* WMoO6 (space group Pc): r²SCAN theoretical smallest direct gap 2.177 eV
* CoAl2 (space group P-3m1), at 2 GPa: GGA-PBEsol net moment 0.12 μB/atom
* Ti2Se2STe (space group P3m1, #156), at 4 GPa: PBE+D3(BJ) density of states at the Fermi level 0.643 states/eV per atom
* GeSiO4 (space group Cmmm, #65), +1.2% uniaxial strain along [100]: SevenNet-l3i5 (machine-learned potential) volume 8.9 Å³/atom
* Hf3SnO8 (space group P-43m): MS2 mean electron mass 0.66 m_e
* LuYAl2O6 (space group R32, #155): GGA-PBEsol energy of formation -3.41 eV/atom
* Ti3PtSi4 (space group Pm, #6): MACE-MPA-0 (machine-learned potential) volume 14.6 Å³/atom
* WRe3Se2Te6 (space group P3m1, #156): rVV10 net moment 0.14 μB/atom
* TiCo (space group Pm-3m, #221): GGA-PBEsol (remark: not the ground state) density of states within about 0.2 eV of the Fermi level 1.066 states/eV per atom, mean Fermi velocity 3.224 10⁵ m/s, spin polarisation near the Fermi level 16.32 %, elastic constant C11 228.0 GPa, elastic constant C12 150.8 GPa, elastic constant C44 64.73 GPa; vs measured: C11 = 203 GPa (rectangular parallelepiped resonance), C12 = 129 GPa (rectangular parallelepiped resonance), C44 = 68 GPa (rectangular parallelepiped resonance)
* HfZr2WF12 (space group R-3m, #166), -1.5% uniaxial strain along [1-100]: DFT-LDA volume 16.5 Å³/atom
* Ge2BiAsTe5 (space group P3m1), P3m1 order with 40% unlike pairs: MACE-MPA-0 (machine-learned potential) (remark: doubtful: it includes the strain energy of another functional's geometry) energy relative to the P3m1 order with 20% unlike pairs 0.004 meV/atom
* Mn4O3S3 (space group R32, #155), +3% biaxial strain in the (0001) plane, other dimensions held: GGA-PBE (remark: doubtful) energy relative to the unstrained cell 13.55 meV/atom
* RbC8 (space group P6/mmm, #191), +2% uniaxial strain along [0001]: r²SCAN density of states within about 0.2 eV of the Fermi level 0.225 states/eV per atom
* IrNi2Cu2 (space group R-3m, #166): r²SCAN density of states within about 0.2 eV of the Fermi level 0.943 states/eV per atom
* LiCaInF6 (space group P-31c, #163): GGA-PBE energy of formation -3.09 eV/atom
* C (space group Fd-3m, #227), -3% biaxial strain in the (001) plane: HSE theoretical band gap 4.99 eV; vs measured: C (diamond, Fd-3m): band gap = 5.47 eV (undoped)
* WMo3S4Se4 (space group Pm, #6), -1% biaxial strain in the (001) plane: PBE+D3(BJ) (remark: doubtful) mean electron mass 0.64 m_e
* GeSb2Te4 (space group R-3m), +1.5% biaxial strain in the (10-10) plane: GGA-PBEsol lattice constant a 4.206 Å, lattice constant c 39.40 Å, density 6.713 g/cm³, mean distance to the nearest neighbour 2.967 Å, shortest distance from Sb to its first shell of neighbours 2.989 Å, longest distance from Sb to its first shell of neighbours 3.184 Å; vs measured: unstrained GeSb2Te4 (stable, layered, R-3m): a = 4.24, c = 41.125 Å, density = 6.467 g/cm³ (calculated from lattice parameters)
* GdCu5 (space group P6/mmm, #191), +2% uniaxial strain along [11-20], other dimensions held: SevenNet-0 (machine-learned potential) energy relative to the unstrained cell 2.610 meV/atom, uniaxial stress, positive in tension 2.702 GPa
* W5Co3Pt2 (space group P4/mmm, #123), +3% shear strain between [001] and [100]: GGA-PBE density of states within about 0.2 eV of the Fermi level 0.679 states/eV per atom, energy relative to the unstrained cell 7.116 meV/atom, shear stress 5.327 GPa
* Hg4Te3S (space group Cmmm, #65): r²SCAN+rVV10 (remark: doubtful: it includes the strain energy of another functional's geometry) energy of formation 0.12 eV/atom
* MnFe4Co3 (space group Pm, #6), -1.5% uniaxial strain along [001], other dimensions held: GGA-PBEsol mean distance to the nearest neighbour 2.396 Å, shortest distance from Mn to its first shell of neighbours 2.394 Å, longest distance from Mn to its first shell of neighbours 2.441 Å
* MoSe2, ultrathin sheet: PW91 electron affinity 3.98 eV
* CaCdCl4, sheet, -3% uniaxial strain in its plane, at right angles to a shortest lattice vector: HSE ionization energy 9.03 eV
* zinc-blende CdTe (space group F-43m, #216): PBE+D4 energy relative to the rocksalt structure -66.82 meV/atom
* SrLaAlO4 (space group I4mm, #107): GW (G0W0 from PBE) theoretical smallest direct gap 5.295 eV
* TaMo3 (space group Cmmm, #65): r²SCAN theoretical band gap 0.00 eV
* Cu2CdSnO4 (space group P-3m1, #164), +1.5% biaxial strain in the (0001) plane: PW91 net moment 0.00 μB/atom
* ε-TiH2, +1% biaxial strain in the (110) plane, other dimensions held: GGA-PBEsol mean distance to the nearest neighbour 1.908 Å, shortest distance from H to its first shell of neighbours 1.908 Å, longest distance from H to its first shell of neighbours 2.269 Å
* PbVO2S (space group P4/mmm, #123), at 9 GPa: GGA-PBE lattice constant a 3.847 Å, lattice constant c 4.732 Å, density 7.641 g/cm³, mean distance to the nearest neighbour 2.171 Å, shortest distance from Pb to its first shell of neighbours 2.720 Å, longest distance from Pb to its first shell of neighbours 2.720 Å
* Mg3Sb2 (space group Pn-3m, #224): DFT-LDA volume 28.2 Å³/atom; vs measured: Mg3Sb2 (P-3m1): volume = 26.18 Å³/atom (diffraction)
* Ba2ZrTiO6 (space group Fm-3m, #225): r²SCAN mean electron mass 0.64 m_e